First-principles data

HfNiGe (F-43m) by DFT (PBEsol) => bulk modulus 159 GPa
2H-zinc monoselenide by DFT (PBEsol) => bulk modulus 66 GPa; vs measured: ZnSe (F-43m): bulk modulus = 59.5 GPa
α-dilithium oxide by DFT (PBE) => bulk modulus 80 GPa; vs measured: bulk modulus = 90 GPa (anti-fluorite)
rhombohedral tetraaluminium tricarbide, at 15 GPa by DFT (PBEsol) => bulk modulus 221 GPa; vs measured: Al4C3 (R-3m) at ambient pressure: bulk modulus = 233 GPa
defect chalcopyrite HgAl2Se4 (I-4) by DFT (PBEsol) => bulk modulus 37 GPa; vs measured: bulk modulus = 66 GPa (defect chalcopyrite, second-order Birch-Murnaghan fit, high-pressure X-ray diffraction)
BeZnS2 (P-4m2) by PET-OMAD-S (machine-learned potential) => bulk modulus 84 GPa
hexagonal magnesium diboride by PET-OMAD-S (machine-learned potential) => bulk modulus 153 GPa; vs measured: bulk modulus = 143.9 GPa (ceramic, resonant ultrasound spectroscopy)
In3P2Sb (I-4m2) by PET-OMAD-S (machine-learned potential) => bulk modulus 54 GPa
WMoGe2Si2 (P4mm) by r2SCAN meta-GGA => bulk modulus 203 GPa
Sc2Ge (P6_3/mmc) by DFT (PBEsol) => bulk modulus 87 GPa
Al2PAs (R-3m) by DFT (PBEsol) => bulk modulus 98 GPa
Zn2STe (P-4m2), +3.6% biaxial strain in the (001) plane by DFT (PBEsol) => bulk modulus 54 GPa
antiperovskite Ca3NBi (Pm-3m) by DFT (PBEsol) => bulk modulus 59 GPa
Ru2Ir (P-3m1) by DFT (PBEsol) => bulk modulus 360 GPa; vs measured: Ru2Ir (alloy, P63/mmc): bulk modulus = 316 GPa (X-ray diffraction in a diamond anvil cell)
B2 NiGa (Pm-3m) by PET-OMAD-S (machine-learned potential) => bulk modulus 153 GPa
NaLi2P (Fm-3m) by DFT-LDA => bulk modulus 44 GPa
TiWC (I-4m2) by r2SCAN meta-GGA => bulk modulus 227 GPa
CdCl2 (Pnnm) by DFT (PBE) => bulk modulus 25 GPa
Ta2NbCN2 (P-6m2) by DFT (PBEsol) => bulk modulus 334 GPa
L10 PtZn by r2SCAN meta-GGA => bulk modulus 198 GPa
Ba4S3O (Pm-3m) by PET-OMAD-S (machine-learned potential) => bulk modulus 49 GPa
alpha-germanium by DFT (PBEsol) => bulk modulus 68 GPa; vs measured: bulk modulus = 75 GPa (4-coordinated)
CaF2 (Fm-3m) by DFT-LDA => bulk modulus 102 GPa; vs measured: bulk modulus = 86 GPa (from measured single-crystal elastic constants)
NbC (P63/mmc) by DFT (PBEsol) => bulk modulus 316 GPa; vs measured: NbC (Fm-3m): bulk modulus = 300 GPa (ultrasonic)